Simulation summary

When KPb2C2O6F [No. 194] is calculated with r²SCAN+D3(BJ), the calculated smallest direct gap is 3.812 eV. In experiments on it, the band gap is 3.9 eV (UV-vis absorption edge).

We ran HSE06 on the (10-11) surface of hexagonal La2O3 [P-3m1] (11.8 Å film) and found that its electron affinity is 1.0 eV. In experiments on La2O3 (P-3m1), the electron affinity is 1.9 eV.

We ran PET-OMAD-S (machine-learned potential) on CuSiP2 [No. 122] and found that its bulk modulus is 101 GPa.

When Y3PdAl5(10-10) surface [No. 189] (t_film = 6.0 Å) is calculated with SOGGA, the calculated band gap is 0.0 eV.

We ran MACE-MPA-0 (machine-learned potential) on FeAl5Cd [No. 40] and found that its transverse speed of sound in a polycrystal is 2.729 km/s and its elastic Debye temperature is 362.9 K.

We ran HSE06 on the (010) surface of Cd4S3Te [Cm] (10.6 Å film) and found that its surface energy is 0.3 J/m2.

We ran optB88-vdW on a substitutional lithium dopant in hexagonal close-packed Al (site fraction 1/36) (remark: doubtful) and found that its density of states within about 0.4 eV of the Fermi level is 0.374 states/eV per atom.

We ran PBEsol on Ti2Pt2Co3Cu [Pm] and found that its energy of formation is -0.4 eV/atom.